First-principles data

| Formula | Space group | Case | experiment | Theory | Remark | Result |
|---|---|---|---|---|---|---|
| orthorhombic Hf<sub>2</sub>ScCaN<sub>4</sub> (110) | Imma | film thickness 11.4 Å | - | DFT (PBEsol) | - | surface energy γ 1.3 J/m^2 |
| Ba2ThAg2Se5 | C2/m | (010)-oriented surface, 6.5 Å film | - | hybrid DFT (HSE06) | - | CBM depth below vacuum 3.0 eV |
| triclinic ordered In<sub>0.25</sub>Al<sub>0.75</sub>Sb<sub>0.25</sub>As<sub>0.75</sub> | P1 | - | - | DFT (r2SCAN) | - | E<sub>f</sub> -0.5 eV/atom |
| tetragonal ordered YCu<sub>2</sub>Ga<sub>0.5</sub>Al<sub>1.5</sub> | P-4m2 | - | - | DFT (r2SCAN) | - | density of electronic states g(E) within roughly 0.4 eV on either side of the Fermi level 0.449 states/eV per atom |
| hexagonal Zn<sub>6</sub>Zr<sub>2</sub>Sc (10-10) | P6/mmm | film thickness 12.8 Å | - | PET-MAD-S 1.6 (machine-learned potential) | - | surface energy γ 1.8 J/m^2 |
| orthorhombic InHg<sub>2</sub>AgSe<sub>4</sub> | Ama2 | - | - | PET-OMat-S (machine-learned potential) | - | cell volume per atom 30 Å^3/atom |
| CsCl-type rhodium aluminide | - | - | - | DFT (r2SCAN) | - | density of electronic states g(E) within roughly 0.4 eV on either side of the Fermi level 0.299 states/eV per atom |
| In3AlP3As | Cm | neutral As vacancy (site 2 of 2), 32-atom cell | - | DFT (PBEsol) | doubtful: it relaxed to a cell whose proportions differ from the given one's by over 8% | net spin magnetic moment per cell 0.800 μ_B; highest spin moment of any atom 0.073 μ_B |
| Sc4Ga2CN | P-3m1 | neutral Ga-on-Sc antisite (next to 3 C), 32-atom cell, from the pure elements | - | SevenNet-l3i5 (machine-learned potential) | - | defect formation enthalpy ΔH<sub>f</sub> 1.5 eV |
| tetragonal Rh<sub>4</sub>Cr<sub>3</sub> | I4/mmm | - | - | DFT (r2SCAN) | - | a-axis lattice constant 2.638 Å; lattice parameter c 25.78 Å; ρ<sub>calc</sub> 10.51 g cm⁻³; mean distance to the closest neighbouring atom 2.540 Å; separation of the closest pair of atoms 2.537 Å |
| trigonal PdTiGe | P31m | Ru dopant on a Pd site (RuPd), substituted fraction x = 1/9 | - | DFT (PBEsol) | - | substitution energy 0.4 eV |
| tetragonal AlZn<sub>2</sub>CaSi (100) | I-4m2 | film thickness 8.0 Å | - | DFT (PBEsol) | doubtful | density of electronic states g(E) within roughly 0.2 eV on either side of the Fermi level 0.380 states/eV per atom |
| rhombohedral Ni<sub>7</sub>Mo<sub>6</sub> | R-3m | - | - | HSEsol | - | theoretical E<sub>gap</sub> 0.0 eV |
| hexagonal WGe<sub>2</sub> (tungsten digermanide) | P6<sub>2</sub>22 | - | - | SCAN | - | density of electronic states g(E) within roughly 0.4 eV on either side of the Fermi level 0.244 states/eV per atom |
| tetragonal ordered Ta<sub>1.5</sub>Nb<sub>0.5</sub>Mo | P4/mmm | neutral Mo monovacancy (VMo), 24 atoms/cell | - | DFT (PBEsol) | - | density of electronic states g(E) within roughly 0.4 eV on either side of the Fermi level 0.987 states/eV per atom |
| spinel zinc gallate | Fd-3m | Se dopant on a Ga site (SeGa), substituted fraction x = 1/8 | - | hybrid DFT (HSE06) | - | a-axis lattice constant 8.421 Å; average distance from the dopant site to its 6 nearest neighbors 2.177 Å; ΔV<sub>atom</sub>/V<sub>atom</sub> 3.023 % |
| Te2Se | P63mc | - | - | HISS+SOC | - | theoretical E<sub>gap</sub> 0.5 eV |
| rhombohedral Cu<sub>3</sub>Fr<sub>3</sub>As<sub>2</sub> | R-3m | Sn dopant on an As site (SnAs), substituted fraction x = 1/8 | - | DFT (PBEsol) | - | substitution energy 1.4 eV |
| trigonal TiHf<sub>5</sub>C<sub>3</sub>N<sub>3</sub> | P3m1 | Si dopant on a C site (SiC) (site 1 of 3), substituted fraction x = 1/9 | - | hybrid DFT (HSE06) | - | density of electronic states g(E) within roughly 0.4 eV on either side of the Fermi level 0.212 states/eV per atom |
| YBiSe | P4/nmm | (100) surface, 8.4 Å film | - | AM05 | - | CBM depth below vacuum 3.9 eV |
| monoclinic Co<sub>5</sub>FeMn<sub>2</sub>B<sub>4</sub> | Cm | neutral antisite Mn on the Co sublattice (MnCo) (site 4 of 5), 36-atom cell, μ<sub>i</sub> = μ<sub>i</sub>(pure element) | - | hybrid DFT (HSE06) | doubtful: it includes the strain energy of another functional's geometry | defect formation enthalpy ΔH<sub>f</sub> 1.7 eV |
| orthorhombic Ga<sub>3</sub>Zn<sub>3</sub>Zr<sub>2</sub> | Pmmm | Ge dopant on a Ga site (GeGa) (next to 2 Ga, 6 Zn and 4 Zr), substituted fraction x = 1/12 | - | DFT (r2SCAN) | - | density of electronic states g(E) within roughly 0.4 eV on either side of the Fermi level 0.248 states/eV per atom |
| hexagonal Hf<sub>3</sub>SrAs<sub>4</sub> | P6<sub>3</sub>/mmc | neutral As monovacancy (VAs) (next to 6 Hf), 48 atoms/cell | - | r2SCAN+D3(BJ) | - | density of electronic states g(E) within roughly 0.4 eV on either side of the Fermi level 0.312 states/eV per atom |
| orthorhombic Mo<sub>3</sub>TaTi (010) | Fmm2 | film thickness 4.5 Å | - | hybrid DFT (HSE06) | - | theoretical E<sub>gap</sub> 0.0 eV |
| monoclinic Ni<sub>6</sub>Pt<sub>7</sub>Co | C2/m | Cu dopant on a Pt site (CuPt) (site 1 of 4), substituted fraction x = 1/21 | - | DFT (r2SCAN) | doubtful | net spin magnetic moment per cell 30.7 μ_B |
| tetragonal Bi<sub>3</sub>Ca<sub>4</sub>SbSe<sub>8</sub>F<sub>4</sub> | I4mm | - | - | HSE06+D3(BJ) | doubtful: it includes the strain energy of another functional's geometry | alloy formation enthalpy from the P4/nmm parent compounds CaBiSe<sub>2</sub>F and CaSbSe<sub>2</sub>F 2.631 meV per atom |
| quaternary Heusler SnCoRhMn (110) | F-43m | film thickness 8.6 Å | - | hybrid DFT (HSE06) | - | electron work function 4.6 eV |
| MgY2Rh | P4/mmm | Cu substituting for Mg, 1 in 8 | - | HSEsol | - | density of electronic states g(E) within roughly 0.4 eV on either side of the Fermi level 0.572 states/eV per atom |
| trigonal CdNa<sub>2</sub>STe (11-20) | P3m1 | film thickness 9.1 Å | - | N12-SX | - | E<sub>vac</sub> − E<sub>VBM</sub> 5.0 eV |
| monoclinic ordered W<sub>0.4</sub>Mo<sub>0.6</sub>S<sub>2</sub> | Cm | - | W0.4Mo0.6S2 (alloy, P63/mmc): optical gap 1.83 eV (film, 5.2 nm, A exciton peak in optical transmission) | vdW-DF-cx | - | theoretical E<sub>gap</sub> 0.9 eV |
| Y4GaScN6 | C2/m | - | - | DFT (r2SCAN) | doubtful: the cell and its end members may not have kept one structure | alloy formation enthalpy from the C2/m parent compounds Y<sub>5</sub>ScN<sub>6</sub> and Ga<sub>5</sub>ScN<sub>6</sub> 87.85 meV per atom |
| Ga<sub>4</sub>In<sub>2</sub>Te<sub>3</sub>S<sub>3</sub> | - | Bi dopant on a Te site (BiTe) (next to 3 Ga) in a sheet, substituted fraction x = 1/9 | - | DFT (r2SCAN) | - | a-axis lattice constant 3.873 Å; b 22.89 Å; thickness t measured between outermost atomic centres 5.607 Å; average distance from the dopant site to its 3 nearest neighbors 2.788 Å; relative variation of the area per atom -1.243 % |